{"compound": "MoNiB2", "space_group": "Pnma", "method": "DFT-PBEsol", "direction-averaged CLTE (PBEsol, full QHA, T = 300 K) [ppm/K]": 6.8, "proportion of the expansion from γ > 0 modes offset by γ < 0 modes at 300 K in PBEsol [%]": 0.0}
{"compound": "K8Hf4Te3F18", "space_group": "P6_3/m, #176", "method": "DFT-r2SCAN", "volume per atom [Å³ per atom]": 18.3}
{"compound": "Rb2K5BH4", "space_group": "I-4m2, #119", "method": "DFT-PBEsol", "E_form [eV/atom]": -0.17}
{"compound": "HgPO3Br", "space_group": "P2_1, #4", "method": "r2SCAN+rVV10", "E_form [eV/atom]": -1.57}
{"compound": "CaPdIn4", "space_group": "Cmcm, #63", "system": "spin-paired calculation", "method": "r2SCAN+rVV10", "theoretical Eg [eV]": 0.00}
{"compound": "Li2BeF4", "space_group": "I-42m", "method": "DFT-r2SCAN", "high-frequency dielectric constant ε∞": 1.78, "min. optical phonon freq. [cm-1]": 152, "wavenumber of the highest vibrational mode at the Brillouin zone center with TO–LO splitting [cm-1]": 924, "total bandwidth of hyperbolic dispersion [cm-1]": 115, "lowest polar phonon frequency [cm-1]": 152}
{"compound": "Hf4RuPd", "space_group": "P4/mmm, #123", "method": "DFT-PBE", "E_form [eV/atom]": -0.47}
{"compound": "LuPtSn", "space_group": "Pnma, #62", "method": "DFT-r2SCAN", "theoretical Eg [eV]": 0.00}
{"compound": "O3-nickel dioxide", "method": "r2SCAN+rVV10", "electron density-of-states effective mass [m_0]": 3.14, "minimum directional electron effective mass [m_0]": 0.857, "electron effective mass in the heaviest direction [m_0]": 1.245, "vertical energy gap from the conduction band edge to the next band up [eV]": 1.20, "m*_DOS,h [m_0]": 14.52, "hole effective mass in the lightest direction [m_0]": 2.738}
{"compound": "dichlorophosphazene", "space_group": "Pnma, #62", "method": "r2SCAN+D4", "density [g/cm3]": 2.07, "experiment": "PNCl2 (phase not stated): density = 1.98 g/cm³ (orthorhombic)"}
{"compound": "BaTa2S4", "space_group": "P2_12_12_1, #19", "method": "the Wannier-Mott model (on r2SCAN's masses and permittivity)", "exciton radius in the hydrogenic Wannier-Mott model [Å]": 20.3, "excitonic binding energy EB from the Mott–Wannier model [eV]": 0.033}
{"compound": "K2NaSbSe4", "space_group": "I-42m, #121", "method": "DD-r2SCANH with spin-orbit coupling", "theoretical Eg [eV]": 2.87}
{"compound": "ZnBeSe2", "space_group": "Pmc2_1, #26", "method": "DFT-r2SCAN", "electron band mass [m_0]": 0.24}
{"compound": "Rb4K6Tl5Cl15", "space_group": "Immm, #71", "method": "r2SCAN+rVV10", "static dielectric constant": 9.5}
{"compound": "Sn(NH3)2Br2", "space_group": "Fmm2", "method": "DFT-HSE06", "theoretical Eg^dir [eV]": 3.37}
{"compound": "CsCrF6", "space_group": "R-3, #148", "method": "r2SCAN+rVV10", "E_form [eV/atom]": -2.75}
{"compound": "LiRhBi", "space_group": "F-43m, #216", "method": "DFT-r2SCAN", "volume per atom [Å³ per atom]": 20.1}
{"compound": "BaMgPb", "space_group": "P4/nmm, #129", "method": "r2SCAN+rVV10", "E_form [eV/atom]": -0.65}
{"compound": "rock-salt SnAs", "space_group": "Fm-3m", "method": "DFT-r2SCAN", "volume per atom [Å³ per atom]": 23.8}
{"compound": "BiTaO4", "space_group": "P-1", "method": "DFT-HSE06", "theoretical Eg [eV]": 4.27, "experiment": "band gap = 2.77 eV (powder, UV-visible diffuse reflectance)"}
{"compound": "SrCdSbBr", "space_group": "P-3m1", "method": "HSE06+D3", "magnetic moment [μB per atom]": 0.00}
{"compound": "CuZrN2", "space_group": "P6_3/mmc, #194", "method": "DFT-r2SCAN", "E_form [eV/atom]": -0.67}
{"compound": "silver iron sulfide", "space_group": "I-42d, #122", "method": "DFT-HSE06", "theoretical Eg^dir [eV]": 2.12}
{"compound": "Ag2Te3", "space_group": "C2, #5", "method": "DFT-r2SCAN", "high-frequency dielectric constant ε∞": 19.48}